{"formula": "Co4GeSi3", "sg": "R3", "xc": "DFT (PBEsol)", "elastic constant C44 [GPa]": 114.7, "Poisson's ratio (Hill average)": 0.281, "longitudinal speed of sound in a polycrystal [km/s]": 7.140, "transverse speed of sound in a polycrystal [km/s]": 3.939, "elastic Debye temperature [K]": 589.5}
{"formula": "Ga₂InP₃", "sg": "I-4m2", "xc": "DFT (PBEsol)", "transverse speed of sound in a polycrystal [km/s]": 3.154, "elastic Debye temperature [K]": 373.9}
{"formula": "MoNTa", "sg": "R3m", "xc": "DFT (r2SCAN)", "elastic constant C13 [GPa]": 236.7, "elastic constant C33 [GPa]": 453.5, "elastic constant C44 [GPa]": 45.50, "Drude plasma energy (mean over directions) [eV]": 4.340, "Drude plasma energy (in the basal plane) [eV]": 4.264, "Drude plasma energy (along c) [eV]": 4.490}
{"formula": "ScInN2", "sg": "P4/mmm", "xc": "PET-OMAD-S (machine-learned potential)", "remark": "without LO-TO splitting", "top optical phonon [cm⁻¹]": 522}
{"formula": "WC-type niobium nitride", "case": "-1% uniaxial strain along [11-20]", "xc": "DFT (PBE)", "calculated band gap [eV]": 0.0, "measured": "unstrained NbN (phase not stated): band gap 0 eV (a metal, no gap)"}
{"formula": "Mo₂RuW", "sg": "Fm-3m", "xc": "DFT (PBEsol)", "density of states within about 0.2 eV of the Fermi level [states/eV per atom]": 1.246, "mean Fermi velocity [10⁵ m/s]": 3.996, "shear modulus (Hill average) [GPa]": 94.53, "Young's modulus (Hill average) [GPa]": 256.3, "elastic constant C11 [GPa]": 389.1, "elastic constant C12 [GPa]": 249.9}
{"formula": "Heusler GeLiNi₂", "xc": "DFT-LDA", "density of states within about 0.2 eV of the Fermi level [states/eV per atom]": 0.600, "mean Fermi velocity [10⁵ m/s]": 4.970}
{"formula": "rock-salt MgS", "sg": "Fm-3m", "xc": "PET-OMat-S (machine-learned potential)", "volume [Å³ per atom]": 18, "measured": "volume 17.61 Å³/atom (diffraction)"}
{"formula": "VWCO", "sg": "R3m", "xc": "RPBE", "volume [Å³ per atom]": 11}
{"formula": "ordered Ga₀.₅Al₀.₅P", "sg": "P-4m2", "xc": "PET-OMAD-S (machine-learned potential)", "energy of formation [eV per atom]": -0.5}
{"formula": "full-Heusler GeLiPd₂", "case": "-2% uniaxial strain along [001]", "xc": "DFT (PBE)", "volume [Å³ per atom]": 14}
{"formula": "cubic diamond (carbon)", "case": "-0.8% biaxial strain in the (001) plane", "xc": "SCC-DFTB (tight binding)", "mean electron mass [electron masses]": 0.37, "measured": "unstrained C (diamond, Fd-3m): electron mass 0.386 m_e (single crystal, conductivity, time-resolved cyclotron resonance)"}
{"formula": "hexagonal La2O3", "sg": "P-3m1", "case": "-1.2% uniaxial strain along [0001]", "xc": "PET-MAD-S 1.6 (machine-learned potential)", "energy relative to the unstrained cell [meV/atom]": 0.517, "uniaxial stress, positive in tension [GPa]": -0.872}
{"formula": "C₃Si₂Ti", "sg": "I-4m2", "case": "+0.5% biaxial strain in the (001) plane", "xc": "DFT (PBEsol)", "strain normal to the (001) plane [%]": -0.430}
{"formula": "TiHfCP", "sg": "P4/mmm", "xc": "DFT (PBEsol)", "density of states within about 0.2 eV of the Fermi level [states/eV per atom]": 0.376, "mean Fermi velocity [10⁵ m/s]": 5.812, "shear modulus (Hill average) [GPa]": 121.0, "Young's modulus (Hill average) [GPa]": 296.5, "elastic constant C11 [GPa]": 318.0, "elastic constant C12 [GPa]": 139.0}
{"formula": "ordered Mg₀.₅Zn₀.₅O", "sg": "P3m1", "case": "-2% biaxial strain in the (0001) plane", "xc": "HSE06@PBE", "calculated smallest direct gap [eV]": 3.608, "measured": "Mg0.5Zn0.5O (alloy, P63mc): band gap 4.5 eV (film)"}